DFT results

DFT-PBEsol run on ZrTi3Si4 (Pm, No. 6), -3.6% uniaxial strain along [100] finished: DOS within ~0.2 eV of EF = 0.281 states/eV per atom, strain energy = 17.91 meV atom⁻¹, axial stress under uniaxial loading (tensile positive) = -10.43 GPa
DFT-PBEsol run on CsCl-type MgSc, -0.8% uniaxial strain along [110] finished: DOS within ~0.2 eV of EF = 1.230 states/eV per atom, ⟨vF⟩ = 3.148 10⁵ m/s, strain energy = 0.333 meV atom⁻¹, axial stress under uniaxial loading (tensile positive) = -0.546 GPa
DFT-PBEsol run on FeSi (Fm-3m, No. 225) (remark: not the ground state) finished: DOS within ~0.2 eV of EF = 1.394 states/eV per atom, ⟨vF⟩ = 2.547 10⁵ m/s, degree of spin polarisation around EF = -60.69 %, highest spin moment of any atom = 1.201 μ_B, ΔE (vs. P213 phase) = 839.2 meV atom⁻¹
SCAN run on Fe2CoPd (P4/mmm, No. 123), -3.6% biaxial strain in the (001) plane finished: DOS within ~0.2 eV of EF = 0.550 states/eV per atom, ⟨vF⟩ = 4.319 10⁵ m/s, degree of spin polarisation around EF = -49.76 %, highest spin moment of any atom = 3.057 μ_B
DFT-PBE run on TaSnTe4 (P2/m, No. 10) finished: DOS within ~0.2 eV of EF = 0.388 states/eV per atom
WC run on BaSc2ZrS4 (C2/m, No. 12), +0.75% biaxial strain in the (001) plane finished: DOS within ~0.2 eV of EF = 0.419 states/eV per atom
DFT-PBEsol run on Al finished: DOS within ~0.2 eV of EF = 0.391 states/eV per atom, ⟨vF⟩ = 14.95 10⁵ m/s, Voigt–Reuss–Hill shear modulus = 34.67 GPa, isotropic Young's modulus in the Voigt–Reuss–Hill (VRH) scheme = 91.31 GPa, elastic stiffness constant C11 = 122.0 GPa, elastic stiffness constant C12 = 63.49 GPa; vs observed: shear modulus = 25 GPa, Young's modulus = 70 GPa (thin rod), C11 = 106.75 GPa (single crystal, 298 K), C12 = 61 GPa (face-centred cubic, literature experiment)
vdW-DF-C09 run on Mo3SnS8, sheet finished: DOS within ~0.2 eV of EF = 0.451 states/eV per atom
LDA (VWN) run on ZrTi3N4 (Pm-3m), +2% uniaxial strain along [001], other dimensions held finished: DOS within ~0.2 eV of EF = 0.427 states/eV per atom
AM05 run on In2PSb (R-3m), +3% biaxial strain in the (0001) plane finished: DOS within ~0.2 eV of EF = 0.517 states/eV per atom, ⟨vF⟩ = 7.756 10⁵ m/s
LDA+SOC run on LaCu2 (P6/mmm), at 3 GPa finished: DOS within ~0.2 eV of EF = 0.602 states/eV per atom, ⟨vF⟩ = 5.347 10⁵ m/s
DFT-PBEsol run on BaGe2P2 (I4/mmm, No. 139) finished: DOS within ~0.2 eV of EF = 0.372 states/eV per atom